According to PBEsol, Ni2Co2Fe3 (Cm) has a formation energy of 0.0 eV atom⁻¹. According to WC, Ni8Ge3Si (Pmm2) (remark: doubtful: it includes the strain energy of another functional's geometry) has a formation energy of -0.3 eV atom⁻¹. At the PBEsol level, Mo3ZrSi8 (C222) shows a formation energy of -0.5 eV atom⁻¹. At the PW91 level, SnPbCs2ICl5 (Pmmm) (remark: doubtful: it includes the strain energy of another functional's geometry) shows a formation energy of -1.5 eV atom⁻¹. According to PBE, TaNaO3 (Amm2) has a formation energy of -2.7 eV atom⁻¹. Experimentally, TaNaO3 (orthorhombic perovskite, Pnma) has a formation enthalpy of -1378 kJ/mol, or -2.856 eV/atom (powder, 298 K, oxide melt solution calorimetry with thermochemical cycle). According to PBE, Zn2SSe (R3m) has a formation energy of -0.7 eV atom⁻¹. According to LDA, AlLuSc2O6 (R3) has a formation energy of -3.8 eV atom⁻¹. At the PBE+D3(BJ) level, Sn2CdMgO6 (R3) (remark: doubtful: it includes the strain energy of another functional's geometry) shows a formation energy of -1.8 eV atom⁻¹. At the TPSS level, Al10MoNb (R-3) (remark: doubtful: it includes the strain energy of another functional's geometry) shows a formation energy of -0.2 eV atom⁻¹. At the PBE level, Cu5Mo (Cm) (remark: doubtful: it includes the strain energy of another functional's geometry) shows a formation energy of 0.2 eV atom⁻¹. At the BLYP level, NbMo3C2N2 (Pm) shows a formation energy of -0.4 eV atom⁻¹. According to PBEsol, SrLi4Se2Br2 (P4/mmm) has a formation energy of -1.5 eV atom⁻¹. According to SevenNet-l3i5 (machine-learned potential), Ti2YAl3O9 (Cmmm) has a formation energy of -2.6 eV atom⁻¹. According to r2SCAN, V2ZrHfSi4 (Pmm2) has a formation energy of -0.4 eV atom⁻¹. According to LDA, MgZnAsCl (P3m1) has a formation energy of -0.5 eV atom⁻¹. According to PBE+D3, BiLaNaI (P4/mmm) has a formation energy of -1.2 eV atom⁻¹. According to PBE, HgLa4MgSe8 (I-4) has a formation energy of -1.6 eV atom⁻¹. According to PET-OMat-S (machine-learned potential), Sn2Cu3Ni3 (R-3m) has a formation energy of -0.1 eV atom⁻¹. At the r2SCAN+rVV10 level, AlB2N3 (Amm2) (remark: doubtful: it includes the strain energy of another functional's geometry) shows a formation energy of -1.1 eV atom⁻¹. At the MACE-MPA-0 (machine-learned potential) level, Zn6Te5O (P31m) shows a formation energy of -0.6 eV atom⁻¹. At the PBE+D2 level, Ga2MgSiO6 (P-6m2) (remark: doubtful: it includes the strain energy of another functional's geometry) shows a formation energy of -2.0 eV atom⁻¹. According to BLYP, Co3IrSi8 (Cmmm) (remark: doubtful: it includes the strain energy of another functional's geometry) has a formation energy of -0.2 eV atom⁻¹. At the PBE level, TaTiSi2 (P21/m) shows a formation energy of -0.6 eV atom⁻¹. According to MACE-MPA-0 (machine-learned potential), CuW (P4/nmm) has a formation energy of 0.3 eV atom⁻¹. According to PBE, Ba3HfTi2O9 (P4mm) has a formation energy of -3.2 eV atom⁻¹. According to PET-MAD-S 1.6+D3(BJ) (machine-learned potential), AsPN2Cl4 (Cm) has a formation energy of -0.5 eV atom⁻¹. According to SevenNet-l3i5 (machine-learned potential), CrHfSb2 (P-3m1) (remark: not the ground state) has a formation energy of -0.2 eV atom⁻¹. At the r2SCAN level, Sn4InPdAu2 (P2/m) shows a formation energy of -0.2 eV atom⁻¹. According to revTPSS, 10H-ZnS (initialized in the P63mc phase) (remark: doubtful: it includes the strain energy of another functional's geometry) has a formation energy of -0.7 eV atom⁻¹. In the lab, ZnS (F-43m) shows a formation enthalpy of -1.0674 eV/atom (298 K, more stable of two crystalline forms). At the PBEsol level, CoSi (Fm-3m) shows a formation energy of 0.0 eV atom⁻¹. As measured, CoSi (FeSi type, P213) has a formation enthalpy of -24 kcal/mol, or -0.52 eV/atom. At the MACE-MPA-0 (machine-learned potential) level, AlGaIn2N4 (Pm) shows a formation energy of -0.4 eV atom⁻¹. At the PET-OMat-S (machine-learned potential) level, Co3NiCu3Hg (P-6m2) shows a formation energy of 0.3 eV atom⁻¹.